First-principles data

Formula; Space group; Functional; Remark; V/N [A^3/atom]; experiment
KBaB₅O₉; P2₁/c, monoclinic; r²SCAN; -; 12.4; volume = 12.29 Å³/atom (296 K, diffraction)
monoclinic nickel diphosphide; -; PBE+D3; D3 may have made this false; 14.1; volume = 14.59 Å³/atom (diffraction)
EuGa₂Se₄; Fddd, orthorhombic; r²SCAN+D3; -; 25.9; volume = 26.18 Å³/atom (diffraction)
europium(III) fluoride; Pnma, orthorhombic; AM05; -; 12.7; volume = 12.74 Å³/atom (diffraction)
K₂AgIn₃Se₆; C2/c, monoclinic; r²SCANh; -; 30.6; volume = 29.69 Å³/atom (293 K, diffraction)
Ca₂AlTaO₆; P2₁/c, monoclinic; r²SCAN+D4; -; 11.0; -
sodium peroxide; P-62m, hexagonal; BLYP; -; 13.0; volume = 12.40 Å³/atom (diffraction)
Cr3Si-type Mo₃Al; -; r²SCAN0; -; 14.8; -
palladium(II) selenide; P4₂/mbc, tetragonal; HSE06; -; 19.9; volume = 19.50 Å³/atom (153 K, diffraction)
LiSrAl3N4; P-1; PBE0; -; 11.4; -
orthorhombic neodymium orthoferrite; -; PBE+D3; -; 11.9; volume = 11.82 Å³/atom (293 K, diffraction)
Pt5Se4; P21/c; r²SCAN0; -; 18.3; volume = 18.35 Å³/atom (diffraction)
Li₃Al₂; R-3m, rhombohedral; PET-OMATPES (a learned potential that was trained on r²SCAN), at its own relaxed structure and not DFT's; -; 16.1; -
cubic Sc2O3; Ia-3; r²SCAN+rVV10; -; 11.8; volume = 11.89 Å³/atom (296 K, diffraction)
epsilon-tellurium tetraiodide; -; RPBE; it relaxed far from the starting structure; 70.2; -
monoclinic zirconia; -; revPBE; -; 12.2; volume = 11.74 Å³/atom (diffraction)
Cr2(SO4)3; R-3; MS2; -; 12.4; volume = 12.30 Å³/atom (diffraction)
Ce₇Ni₃; P6₃mc, hexagonal; r²SCAN+rVV10; it relaxed far from the starting structure; 22.5; -
ScCo₂; Fd-3m, cubic; r²SCAN+D4; -; 13.5; volume = 13.63 Å³/atom (diffraction)
Na₆Si₃OS₈; P2₁/c, monoclinic; PBE+D3; -; 21.0; -
CaC2-type lutetium dicarbide; -; PET-MAD (a learned potential that was trained on r²SCAN), at its own relaxed structure and not DFT's; -; 12.8; -
palladium iodate; Pbca, orthorhombic; LDA; -; 13.3; volume = 14.76 Å³/atom (293 K, diffraction)
sulvanite (Cu₃VS₄); -; optB88-vdW; -; 19.7; volume = 19.59 Å³/atom (diffraction)
pyrite-type silicon diphosphide; -; HSE06; -; 15.3; volume = 15.28 Å³/atom (diffraction)
AgAuTe4; P2/c; vdW-DF3-opt2; -; 27.8; volume = 27.76 Å³/atom (diffraction)
h-terbium indate; -; SCAN; -; 14.0; volume = 14.14 Å³/atom (273 K, diffraction)
cubic aluminum nitride; F-43m, cubic; PBE+D3; -; 10.4; AlN (P63mc): volume = 10.43 Å³/atom (diffraction)
Tl4Ta2S11; P-1; HSE06+D3; -; 24.5; volume = 25.74 Å³/atom (diffraction)
La3Te4; I-43d; BLYP; -; 35.1; volume = 31.88 Å³/atom (diffraction)
beryl (Be₃Al₂Si₆O₁₈); -; AM05; -; 11.8; volume = 11.64 Å³/atom (diffraction)
hexagonal FeGe; P6/mmm; revPBE; -; 14.7; FeGe (P213): volume = 12.89 Å³/atom (diffraction)
HfAg; P4/nmm, tetragonal; GGA-PBEsol; -; 18.8; -